First-principles data

trigonal Ti5V7(10-10) surface in P-3m1, trigonal, 12.9 Å thick layer
functional: HSE06
theoretical E_g: 0.00 eV

14H-PbI2, two-dimensional crystal, 2 ML
functional: HISS
theoretical E_g: 3.40 eV
experimental value: PbI2 (R-3m): band gap 2.8 eV (film, 2 layers, scanning tunnelling spectroscopy)

tetragonal TaNb4Si3(101) surface in I4/mcm, tetragonal, 9.0 Å thick layer
functional: HSEsol
theoretical E_g: 0.00 eV

orthorhombic ZrNiSi2(100) surface in Cmcm, orthorhombic, 9.2 Å thick layer
functional: HSE06
theoretical E_g: 0.00 eV

cubic NaSrAs(110) surface in F-43m, cubic, 10.1 Å thick layer
functional: rVV10
theoretical E_g: 0.71 eV

trigonal Na2H6PtO6 in P-3, trigonal
functional: HISS+SOC
theoretical E_g: 5.57 eV

Y2FeGa6, (111) thin film, roughly 15 angstroms thick, using the ordered phase's crystallographic axes, outermost gallium atoms replaced by indium
functional: LDA
theoretical E_g: 0.00 eV

tetragonal Ti2Ge in P4/nmm, tetragonal
functional: HSE06
theoretical E_g: 0.00 eV